{"compound": "rock-salt indium nitride", "space_group": "No. 225", "system": "-2.25% biaxial strain in the (001) plane", "method": "GGA-PBE", "density of states within about 0.2 eV of the Fermi energy [states/eV per atom]": 0.017, "energy difference ΔE with respect to the unstrained lattice [meV/atom]": 11.76, "mean in-plane stress σ_∥ (positive = tensile) [GPa]": -6.741}
{"compound": "tetragonal WTiYbO6", "space_group": "No. 99", "method": "WC", "remark": "doubtful", "density of states within about 0.2 eV of the Fermi energy [states/eV per atom]": 0.593}
{"compound": "tetragonal Co3Mn", "space_group": "No. 123", "method": "GGA-PBE", "density of states within about 0.2 eV of the Fermi energy [states/eV per atom]": 1.017, "avg. Fermi velocity v_F [10⁵ m/s]": 2.226, "spin polarization P close to the Fermi level [%]": -52.90, "maximum spin magnetic moment on a single atom [Bohr magnetons]": 3.159, "measured": "Co0.75Mn0.25 (alloy, Fm-3m): ordered moment 0.6 μB (for Co, average moment)"}
{"compound": "hexagonal AgYGe", "space_group": "No. 189", "system": "-2% uniaxial strain along [11-20]", "method": "GGA-PBE", "remark": "doubtful: the k-mesh, or the interpolation on it, may be too coarse", "density of states within about 0.2 eV of the Fermi energy [states/eV per atom]": 0.137}
{"compound": "rhombohedral GaSbAs2", "space_group": "No. 160", "system": "on the lattice of GaAlAs2", "method": "GGA-PBE", "density of states within about 0.2 eV of the Fermi energy [states/eV per atom]": 0.470, "avg. Fermi velocity v_F [10⁵ m/s]": 8.267}
{"compound": "rhombohedral Nb3Zr2N5", "space_group": "No. 166", "system": "at 3 GPa", "method": "LDA", "remark": "doubtful", "density of states within about 0.2 eV of the Fermi energy [states/eV per atom]": 0.455}
{"compound": "tetragonal VTiO4", "space_group": "No. 119", "method": "GGA-PBEsol", "density of states within about 0.2 eV of the Fermi energy [states/eV per atom]": 0.517, "spin polarization P close to the Fermi level [%]": 89.01, "maximum spin magnetic moment on a single atom [Bohr magnetons]": 0.900}
{"compound": "LaZn2Pt3", "space_group": "Cmmm", "method": "revPBE", "remark": "doubtful: the k-mesh, or the interpolation on it, may be too coarse", "density of states within about 0.2 eV of the Fermi energy [states/eV per atom]": 0.527}
{"compound": "Pb2Si", "space_group": "Imm2", "system": "+1.5% uniaxial strain along [100]", "method": "LDA", "density of states within about 0.2 eV of the Fermi energy [states/eV per atom]": 0.209, "energy difference ΔE with respect to the unstrained lattice [meV/atom]": 0.851, "uniaxial normal stress (compression negative) [GPa]": 0.616}
{"compound": "rock-salt niobium carbide", "space_group": "No. 225", "method": "LDA", "density of states within about 0.2 eV of the Fermi energy [states/eV per atom]": 0.356, "avg. Fermi velocity v_F [10⁵ m/s]": 8.265}
{"compound": "GaTe", "space_group": "Pm-3m", "method": "WC", "remark": "doubtful", "density of states within about 0.2 eV of the Fermi energy [states/eV per atom]": 0.605}
{"compound": "ScVPSb", "space_group": "P63mc", "system": "at 15 GPa", "method": "SCAN", "remark": "doubtful", "density of states within about 0.2 eV of the Fermi energy [states/eV per atom]": 0.231}
{"compound": "tetragonal Al3Cu", "space_group": "No. 139", "method": "SCAN", "density of states within about 0.2 eV of the Fermi energy [states/eV per atom]": 0.332, "avg. Fermi velocity v_F [10⁵ m/s]": 13.01}
{"compound": "GaInNSb", "space_group": "P4/mmm", "method": "LDA", "density of states within about 0.2 eV of the Fermi energy [states/eV per atom]": 0.552, "avg. Fermi velocity v_F [10⁵ m/s]": 6.872}
{"compound": "tetragonal NbRuO4", "space_group": "No. 119", "method": "RPBE", "density of states within about 0.2 eV of the Fermi energy [states/eV per atom]": 0.511}
{"compound": "AuCdSi", "space_group": "Fmmm", "method": "PBE+D3(BJ)", "density of states within about 0.2 eV of the Fermi energy [states/eV per atom]": 0.376}
{"compound": "PdAl2", "space_group": "Fm-3m", "method": "GGA-PBE", "density of states within about 0.2 eV of the Fermi energy [states/eV per atom]": 0.394, "avg. Fermi velocity v_F [10⁵ m/s]": 10.42}
{"compound": "orthorhombic Ni3PtGe4", "space_group": "No. 65", "method": "GGA-PBEsol", "density of states within about 0.2 eV of the Fermi energy [states/eV per atom]": 0.494}
{"compound": "trigonal SnAuIn2", "space_group": "No. 156", "method": "revPBE", "density of states within about 0.2 eV of the Fermi energy [states/eV per atom]": 0.487}
{"compound": "Au2In", "space_group": "P63/mmc", "system": "at 5 GPa", "method": "PBE+D3(BJ)", "density of states within about 0.2 eV of the Fermi energy [states/eV per atom]": 0.241}
{"compound": "orthorhombic Ni3Fe3Si2", "space_group": "No. 47", "system": "+2% biaxial strain in the (100) plane", "method": "LDA", "density of states within about 0.2 eV of the Fermi energy [states/eV per atom]": 0.697, "spin polarization P close to the Fermi level [%]": -52.10, "maximum spin magnetic moment on a single atom [Bohr magnetons]": 2.154}
{"compound": "rhombohedral strontium subnitride", "space_group": "No. 166", "method": "GGA-PBE", "density of states within about 0.2 eV of the Fermi energy [states/eV per atom]": 0.331, "avg. Fermi velocity v_F [10⁵ m/s]": 4.581}
{"compound": "CrCuSeTe", "space_group": "P3m1", "system": "-1.6% uniaxial strain along [0001]", "method": "LDA", "density of states within about 0.2 eV of the Fermi energy [states/eV per atom]": 0.252, "avg. Fermi velocity v_F [10⁵ m/s]": 3.599, "spin polarization P close to the Fermi level [%]": 64.52, "maximum spin magnetic moment on a single atom [Bohr magnetons]": 3.209}
{"compound": "orthorhombic Co5PtFeMn", "space_group": "No. 47", "system": "-1% uniaxial strain along [010]", "method": "GGA-PBE", "density of states within about 0.2 eV of the Fermi energy [states/eV per atom]": 1.194, "spin polarization P close to the Fermi level [%]": -43.65, "maximum spin magnetic moment on a single atom [Bohr magnetons]": 3.055, "energy difference ΔE with respect to the unstrained lattice [meV/atom]": 0.894, "uniaxial normal stress (compression negative) [GPa]": -2.415}